{"formula": "trigonal TaWS4", "sg": "P-3m1, #164", "xc": "DFT-r2SCAN", "remark": "doubtful", "electronic density of states near the Fermi level (within about 0.4 eV) [states/eV per atom]": 0.307}
{"formula": "orthorhombic Ag3CuS2", "sg": "Ibam, #72", "xc": "WC", "calculated bandgap energy [eV]": 0.7, "experiment": "Ag3CuS2 (room-temperature tetragonal, I41/amd): band gap 1.05 eV (powder, 300 K, diffuse reflectance)"}
{"formula": "GaBi", "sg": "Pm-3m", "xc": "PET-MAD-S 1.6 (machine-learned potential)", "mean atomic volume [A^3/atom]": 25}
{"formula": "InP", "xc": "DFT-PBEsol", "mean atomic volume [A^3/atom]": 25, "experiment": "volume 25.03 Å³/atom (diffraction)"}
{"formula": "Cd5HgS6", "sg": "Cm", "xc": "PBE+D3(BJ)", "calculated E_g (direct) [eV]": 0.796}
{"formula": "Se", "sg": "Pm-3m", "xc": "PET-OMat-S (machine-learned potential)", "remark": "doubtful: it includes the strain energy of another functional's geometry", "energy relative to the P3121 phase [meV/atom]": 155.8}
{"formula": "monoclinic Sn2GeSi", "sg": "Pm, #6", "case": "uniaxial strain ∥ [001]: -2%", "xc": "DFT-PBE", "a-axis length [Å]": 7.530, "lattice constant b [Å]": 4.339, "cell length c [Å]": 13.89, "ρ [g cm⁻³]": 4.948, "mean nearest-neighbour (NN) spacing [Å]": 2.551, "shortest center-to-vertex distance in the Ge coordination polyhedron [Å]": 2.462}
{"formula": "RbPb2I5", "sg": "I4/mcm", "case": "at 4 GPa", "xc": "DFT-PBEsol", "mean atomic volume [A^3/atom]": 33}
{"formula": "rhombohedral BePbSTe", "sg": "R3m, #160", "case": "uniaxial strain ∥ [11-20]: -1.2%", "xc": "vdW-DF-cx", "remark": "doubtful", "electronic density of states near the Fermi level (within about 0.2 eV) [states/eV per atom]": 0.261}
{"formula": "SnGe", "sg": "P63mc", "case": "+1.2% biaxial strain in the (11-20) plane", "xc": "GFN1-xTB (tight binding)", "wavenumber of the lowest-lying optical phonon at the Brillouin zone centre (negative if imaginary) [cm^-1]": 30.11}
{"formula": "cubic LiCaPbNbO6", "sg": "F-43m, #216", "xc": "DFT-PBE", "remark": "doubtful: it includes the strain energy of another functional's geometry", "E_f [eV/atom]": -1.9}
{"formula": "monoclinic Al4As3Sb", "sg": "Cm, #8", "xc": "DFT (LDA)", "remark": "doubtful", "electron band mass [m_e]": 0.36}
{"formula": "cubic Cs2SnBr6", "xc": "DFT-PBEsol", "remark": "without LO-TO splitting", "top zone-centre optical mode [cm^-1]": 206, "experiment": "highest zone-centre phonon 222 cm⁻¹ (298 K, nu3 (t1u) mode)"}
{"formula": "GaS", "case": "sheet", "xc": "DFT-PBE", "calculated bandgap energy [eV]": 2.4}
{"formula": "tetragonal HfZrSi2O8", "sg": "I-4, #82", "case": "lattice fixed to that of HfZrGe2O8", "xc": "DFT-PBEsol", "calculated E_g (direct) [eV]": 4.060}
{"formula": "FeF2", "sg": "P42/mnm", "case": "-2% uniaxial strain along [110]", "xc": "DFT-PBEsol", "remark": "not the ground state", "a-axis length [Å]": 4.937, "cell length c [Å]": 2.879, "ρ [g cm⁻³]": 4.442, "mean nearest-neighbour (NN) spacing [Å]": 2.004, "shortest center-to-vertex distance in the Fe coordination polyhedron [Å]": 1.991, "distance from Fe to its farthest first-shell neighbor [Å]": 2.079, "experiment": "unstrained FeF2 (rutile, P42/mnm): a = 4.69, c = 3.31 Å, density 4.28 g/cm³"}